Calculated properties

## V5OsSi2 (space group P-4m2)
r²SCAN results
volume: 12.7 Å³ per atom

## La4O4TeS (space group P4/mmm, No. 123)
r2SCAN+rVV10 results
volume: 20.8 Å³ per atom

## GaNiSb (space group F-43m, No. 216)
r²SCAN results
volume: 17.6 Å³ per atom

## Ag3TeI (space group Pmmn, No. 59)
r2SCAN+rVV10 results
volume: 30.8 Å³ per atom

## NaRaAu (space group Cmcm)
r²SCAN results
volume: 37.9 Å³ per atom

## Tl2MoO4 (thallous molybdate) (space group P212121, No. 19)
r2SCAN+rVV10 results
volume: 18.9 Å³ per atom
experimental value: Tl2MoO4 (P-3m1): volume = 19.68 Å³/atom (350 K, diffraction)

## PtMo (space group P4/mmm, No. 123)
r²SCAN results
volume: 15.2 Å³ per atom

## RhLi2Ge (space group F-43m, No. 216)
r²SCAN results
volume: 12.9 Å³ per atom

## Tb8MgO8Cl10 (space group P-3m1)
r²SCAN results
volume: 20.6 Å³ per atom

## Ti2HfSb (space group I-4, No. 82)
r²SCAN results
volume: 19.8 Å³ per atom

## ThB4 (thorium tetraboride) (space group P4/mbm, No. 127)
r²SCAN results
volume: 10.9 Å³ per atom
experimental value: volume = 10.83 Å³/atom (diffraction)

## InBr2 (indium(II) bromide) (space group Pnna, No. 52)
r2SCAN+rVV10 results
volume: 34.5 Å³ per atom

## Sn3In2Te4 (space group P-3m1, No. 164)
r²SCAN results
volume: 32.1 Å³ per atom

## Hf3P2 (space group P-3m1, No. 164)
r²SCAN results
volume: 19.2 Å³ per atom
experimental value: Hf3P2 (Pnma): volume = 17.84 Å³/atom (293 K, diffraction)

## SnAgSr (space group P63/mmc, No. 194)
r²SCAN results
volume: 28.9 Å³ per atom

## CrPb2S2Br2 (space group I4/mmm, No. 139)
r2SCAN+rVV10 results
volume: 25.4 Å³ per atom

## tetragonal potassium cadmium trifluoride
r²SCAN results
volume: 16.2 Å³ per atom
experimental value: KCdF3 (Pnma): volume = 16.13 Å³/atom (diffraction)

## PbMgLi2 (space group Fm-3m, No. 225)
r²SCAN results
volume: 19.4 Å³ per atom
experimental value: volume = 19.49 Å³/atom (diffraction)

## Mo3Zr3BP2 (space group P-62m, No. 189)
r²SCAN results
volume: 15.4 Å³ per atom

## BiRuTh (space group F-43m, No. 216)
GGA-PBEsol results
volume: 25.2 Å³ per atom

## AgLi4I (space group R-3m, No. 166)
optB86b-vdW results
volume: 20.5 Å³ per atom

## LiB3 (space group P42/mmc)
r²SCAN results
volume: 9.4 Å³ per atom

## ordered Hg0.5Zn0.5F2 (space group P2/c, No. 13)
r²SCAN results
volume: 13.1 Å³ per atom

## TaSn2ScO6 (space group R3m, No. 160)
r²SCAN results
volume: 13.8 Å³ per atom